First-principles data

MnRu₅Ga₄(101) surface (space group P4/mmm), 11.7 Å slab by r2SCAN+rVV10 (remark: doubtful) → D(E) averaged from about 0.2 eV below to about 0.2 eV above E_F 0.643 states/eV per atom, spin polarisation near the Fermi level 20.11 %, maximum site-projected spin moment 3.766 μB
BaHf₄S₈ (space group R-3m), neutral interstitial argon (Arᵢ), relative to the pure elements, supercell of 26 atoms by r2SCAN+SOC (remark: doubtful: it includes the strain energy of another functional's geometry) → energy of formation 0.5 eV
In₂PAs(100) surface (space group Pca2₁), 10.9 Å slab by PET-OMAD-S (machine-learned potential) → surface energy σ 0.5 J/m^2
SnGeSeTe(11-20) surface (space group R3m), 4.2 Å slab by r²SCAN → ionization potential 4.9 eV
Zr₄C₂TeSe (space group P-6m2) by LDA (remark: doubtful: it includes the strain energy of another functional's geometry) → formation energy per atom -1.2 eV/atom
HfTa₅N₆ (space group P-3m1), neutral hafnium monovacancy (V_Hf), relative to the pure elements, supercell of 48 atoms by HSE (remark: doubtful: it includes the strain energy of another functional's geometry) → energy of formation 2.2 eV
GeHfO₃ (space group R3m), tantalum dopant on a hafnium site (Ta_Hf), 1 out of 9 by rev-vdW-DF2 → total magnetization of the cell 0.999 μB, maximum site-projected spin moment 0.500 μB
BaCu2Sb2Se6 (space group P-1), (010) surface, 6.8 Å film by LDA (remark: doubtful: it includes the strain energy of another functional's geometry) → surface energy σ 0.2 J/m^2
Ag₄Cu₃Pd₃ (space group Cmmm) by EAM (force field) → bulk modulus B 137 GPa
L12 Fe₃Ge, rhenium dopant on an iron site (Re_Fe), 16.7% Re-doped by GGA-PBEsol → avg. dopant–NN distance (12 neighbors) 2.595 Å, relative change in volume per atom 7.339 %
ZrTi2Al5 (space group C2/m), neutral Al-on-Ti antisite, 32-atom cell, from the pure elements by GGA-PBEsol (remark: doubtful: it relaxed to a cell whose proportions differ from the given one's by over 8%) → energy of formation 0.4 eV
Al₄Te₃S₃ (space group Cm) by r²SCAN → formation energy per atom -0.9 eV/atom
KAu₃Sn₃(100) surface (space group Pmmn), 4.7 Å slab by r²SCAN → surface energy σ 0.4 J/m^2
NiAgAl₃ (space group R3m) by EAM (force field) → Voigt–Reuss–Hill shear modulus 33.82 GPa, isotropic Young's modulus in the Voigt–Reuss–Hill (VRH) scheme 90.93 GPa, C11 158.9 GPa, C12 81.41 GPa, C13 68.85 GPa, C33 128.8 GPa
AgCu₃In (space group P-1) by PET-OMat-S (machine-learned potential) (remark: without LO-TO splitting) → highest optical phonon frequency at Γ 263 cm⁻¹
KAs (space group P2₁2₁2₁) by r²SCAN → atomic volume 31 Å³/atom; vs expt.: volume 34.11 Å³/atom (diffraction)